Benchmark for La3Ni4Ga2 (C2/m)

Volume
- expt.: 19.89 Å³/atom (diffraction)
- calculated, MACE-MPA-0 (machine-learned potential): 19.82 Å³/atom
- calculated, r²SCAN+rVV10: 19.26 Å³/atom
- calculated, PET-OMat-S (machine-learned potential): 19.77 Å³/atom
- calculated, PBEsol: 18.89 Å³/atom
- calculated, r2SCAN: 19.55 Å³/atom